## Sc4SiSe3 [I4/mmm], +1% uniaxial strain along [100]
PBEsol results
average volume per atom: 19.8 Å³/atom

## Zr₄CN₃ [Pm-3m, #221]
r2SCAN results
average volume per atom: 12.3 Å³/atom

## Sc₂S₂Te [Immm, #71], (100)-plane biaxial strain: +4.5%
r2SCAN results
average volume per atom: 27.0 Å³/atom

## IrAg₂In₃ [P2/m, #10]
SCAN+rVV10 results
average volume per atom: 18.6 Å³/atom

## PtPdNi₄ [F-43m, #216]
r2SCAN results
average volume per atom: 12.1 Å³/atom

## ZnGeO₃ ilmenite
rigid-ion Morse (force field) results
average volume per atom: 9.7 Å³/atom

## monoclinic ZrO2 [P21/c]
rigid-ion Morse (force field) results
average volume per atom: 11.8 Å³/atom
expt.: volume 11.72 Å³/atom (diffraction)

## La₄Cu₂O [I4/mmm, #139]
HSE06 results
average volume per atom: 25.8 Å³/atom